Simulation summary

Ag2CrSiO5 (#129); PBE+U; maximum local spin moment: 2.820 Bohr magnetons
Hf2TiVO8 (#8), (100) biaxial strain, ε = +2%; PBE0; maximum local spin moment: 0.747 Bohr magnetons
MnAlF5 (#63), antiferromagnetic order between adjacent (001) planes; PBEsol; maximum local spin moment: 4.477 Bohr magnetons; energy relative to the FM-initialized state: 1.87 meV per Mn atom; vs observed: MnAlF5 (phase not stated): ordered moment 4.05 μB (for Mn, 1.2 K)
AgCrS2 (silver chromium disulfide) (#12); AM05; maximum local spin moment: 2.513 Bohr magnetons; vs observed: AgCrS2 (R3m): ordered moment 2.66 μB (for Cr, 1.5 K, neutron powder diffraction)
MnNbS4 (#38), under biaxial strain of +2.4% in the (100) plane, other dimensions fixed; PBE; maximum local spin moment: 2.988 Bohr magnetons
AgCrP2Se6 (#5); rev-vdW-DF2; maximum local spin moment: 2.848 Bohr magnetons
MnSe (manganese selenide) (#194), -0.5% [0001] uniaxial strain; PBEsol; maximum local spin moment: 3.846 Bohr magnetons; E_strained − E_unstrained: 0.157 meV per atom; σ (uniaxial, tension positive): -0.501 GPa
Rb2LiFeF6 (P-3m1); PBE; maximum local spin moment: 3.902 Bohr magnetons
CuAuReCl6 (#146); PW91; maximum local spin moment: 1.992 Bohr magnetons
V4Co3AgO12 (#12); PBE+U; maximum local spin moment: 2.650 Bohr magnetons
AgCrZrTe4 (#10); HSEsol; maximum local spin moment: 3.435 Bohr magnetons
SrCaTiMnO6 (#47), under biaxial strain of +1.5% in the (001) plane, other dimensions fixed; RPBE; maximum local spin moment: 2.622 Bohr magnetons
CaFeOS (#36), under biaxial strain of -1.5% in the (001) plane, other dimensions fixed; PBE; maximum local spin moment: 2.946 Bohr magnetons; E_strained − E_unstrained: 4.344 meV per atom; average in-plane stress (tensile positive): -2.648 GPa
NaCrO2 (sodium chromite) (#12), at 4.5 gigapascals; MS2; maximum local spin moment: 2.767 Bohr magnetons
LaYFe2O6 (#26); r2SCAN; maximum local spin moment: 4.000 Bohr magnetons
FeAs2F12 (#122); PBE+U; maximum local spin moment: 3.810 Bohr magnetons
Mn2P2S3Se3 (#146), (0001) biaxial strain, ε = +1%; LDA; maximum local spin moment: 4.045 Bohr magnetons; vs observed: unstrained MnPS1.5Se1.5 (alloy, layered rhombohedral, MnPSe3 type, R-3): ordered moment 4.37 μB (for Mn, 15 K, neutron magnetic PDF)
MgNi2O4 (#141); PBE+U; maximum local spin moment: 1.170 Bohr magnetons
Na2Mn3AsO8 (#166); r2SCAN; maximum local spin moment: 3.780 Bohr magnetons
CrGaS2Cl2, sheet; RPBE; maximum local spin moment: 3.096 Bohr magnetons
MnTiO3 (manganese titanate) (#74); PBEsol+U (remark: not the ground state); maximum local spin moment: 4.606 Bohr magnetons; vs observed: MnTiO3 (trigonal, R-3): ordered moment 4.55 μB (for Mn, 4.2 K)
Li2CoCuO4 (I-4m2); r2SCAN (remark: doubtful); maximum local spin moment: 1.475 Bohr magnetons
MnSiO3 (C2/c); PBE+U; maximum local spin moment: 4.640 Bohr magnetons
Eu3Ir4Sn4 (#217); PBE+U; maximum local spin moment: 6.740 Bohr magnetons